Computed values

Experiment gives Bi2Se3 (R-3m) a volume of 28.38 Å³/atom (diffraction). Bi₂Se₃ (R-3m) was studied in HSE06+D3, where its average volume per atom equals 27 Å^3/atom.
PdCa₈ (Fm-3m) was studied in DFT (r2SCAN), where its average volume per atom equals 40 Å^3/atom.
Measurements on CoO (Fm-3m) find a volume of 9.71 Å³/atom (diffraction). Within DFT (r2SCAN), rock-salt CoO (Fm-3m) is found to have an average volume per atom of 9 Å^3/atom.
In the lab, GaAgTe2 (I-42d) shows a volume of 29.51 Å³/atom (diffraction). Within r2SCAN+rVV10, chalcopyrite GaAgTe₂ is found to have an average volume per atom of 30 Å^3/atom.
Experiment gives SrF2 (Fm-3m) a volume of 16.26 Å³/atom (diffraction). Ni2In-type SrF2 (P63/mmc) was studied in r2SCAN+rVV10, where its average volume per atom equals 14 Å^3/atom.
Within DFT (r2SCAN), CrNdGeO₅ (Pbam) is found to have an average volume per atom of 12 Å^3/atom.
Within hybrid DFT (HSE06), Sc₂PbSe₄ (P2/m) is found to have an average volume per atom of 27 Å^3/atom.
Mn₂LaKO₆ (Fm-3m) was studied in r2SCAN+U, where its average volume per atom equals 11 Å^3/atom.
Within DFT (r2SCAN), Co₂ScB₂ (I4/mmm) is found to have an average volume per atom of 10 Å^3/atom.
Within r2SCAN+rVV10, WCrS₄ (P-6m2) is found to have an average volume per atom of 18 Å^3/atom.
KTaS2 (P63/mmc) was studied in DFT (r2SCAN), where its average volume per atom equals 20 Å^3/atom.
Mn₂NiHgO₆ (Cmcm) was studied in r2SCAN+U, where its average volume per atom equals 12 Å^3/atom.